DFT results

| compound | space group | system | functional | remark | result | lab value |
|---|---|---|---|---|---|---|
| In4AlPBi4 | I-4m2 | - | PBEsol | - | average volume per atom 33.9 Å^3/atom | - |
| Mo2Ga | I4/mmm | - | LDA | - | E_form -0.12 eV atom⁻¹ | - |
| CdSn4Se4Te | Imm2 | fixed CdZn4Se4Te cell | PET-OMat-S (machine-learned potential) | without LO-TO splitting | highest optical phonon frequency at Γ 276 cm^-1 | - |
| AlB3Sb3As | Cm | - | PBEsol | - | DOS near EF (about ±0.4 eV) 0.088 states/eV per atom; mixing energy relative to AlB3As4 and AlB3Sb4 in the Cm structure 12.88 meV per atom | - |
| CoAgSn4 | P4/mmm | - | LDA | - | DOS near EF (about ±0.2 eV) 0.528 states/eV per atom | - |
| CsNdSe2 | R-3m | - | PBEsol | - | largest local spin magnetic moment μ_spin 2.950 μ_B | - |
| MgHgSn2As3P | P1 | +1.5% biaxial strain parallel to (001) | r²SCAN | - | lattice parameter a 6.135 Å; b-axis lattice constant 6.178 Å; c-axis lattice parameter 7.262 Å; theoretical density 5.397 g/cc; average nearest-neighbor distance ⟨dNN⟩ 2.580 Å; minimum distance from Mg to its nearest neighbors 2.558 Å | - |
| Si2ZrTiO8 | Cmm2 | - | r²SCAN | - | average volume per atom 9.6 Å^3/atom | - |
| LaZrCo2Pb2 | P-3m1 | - | MACE-MPA-0 (machine-learned potential) | without LO-TO splitting | highest optical phonon frequency at Γ 175 cm^-1 | - |
| PbSnZn2Te4 | C2/m | - | r²SCAN | - | E_form -0.28 eV atom⁻¹ | - |
| Al2STe2 | I41md | - | PBEsol | - | lowest Γ-point phonon frequency excluding acoustic modes (imaginary reported as negative) 39.99 cm^-1; ε∞ (isotropic average) 5.699; directionally averaged long-wavelength refractive index 2.387 | - |
| Ta3WCo2 | Fmm2 | - | PBEsol+DMFT | - | highest long-lived on-site d-electron moment in the paramagnetic (PM) phase 0.069 μ_B; maximum instantaneous local moment of a d shell 1.441 μ_B; quasiparticle mass enhancement 1.074 | - |
| Ag2VPO6 | C2/m | at a pressure of 8 GPa | r²SCAN | - | lattice parameter a 11.82 Å; b-axis lattice constant 6.170 Å; c-axis lattice parameter 6.123 Å; theoretical density 5.859 g/cc; average nearest-neighbor distance ⟨dNN⟩ 1.703 Å; minimum distance from P to its nearest neighbors 1.518 Å | Ag2VPO6 (C2/m): a = 12.431, b = 6.298, c = 6.3 Å (single crystal, single-crystal X-ray diffraction, on the paper's own axes) |
| Cd2N2SeS5 | P1 | - | rVV10 | - | bulk elastic modulus 41 GPa | - |
| ferroelectric LiTaO3 | R3c | - | B3LYP | - | calculated band gap 5.51 eV | band gap = 4.5 eV (UV absorption edge) |
| SrMgTiPt2 | I-4m2 | - | PET-OMat-S (machine-learned potential) | - | lowest Γ-point phonon frequency excluding acoustic modes (imaginary reported as negative) 94.35 cm^-1 | - |
| Gd3CsNa2S6 | C2/m | - | r²SCAN | - | bulk elastic modulus 44 GPa | - |
| MoPt | Pmma | - | PBEsol | - | E_form -0.36 eV atom⁻¹ | - |
| PdMgF6 | R-3 | - | DD-RSH-CAM | - | calculated min. direct gap 7.807 eV | - |
| Ca6SeTe3S2 | C2 | - | DD-r2SCANH | - | calculated band gap 2.83 eV | - |
| Sr4Sb3AsH4 | Cm | - | HSE06 | - | average volume per atom 25.4 Å^3/atom | - |
| GeSbS3 | R3m | - | HSE06 | - | DOS near EF (about ±0.2 eV) 0.584 states/eV per atom | - |
| TiClI3 | P63mc | at 1.5 GPa | HSE06+D3 | - | average volume per atom 37.3 Å^3/atom | - |
| CN | Pnnm | - | PBEsol | - | average volume per atom 6.1 Å^3/atom | - |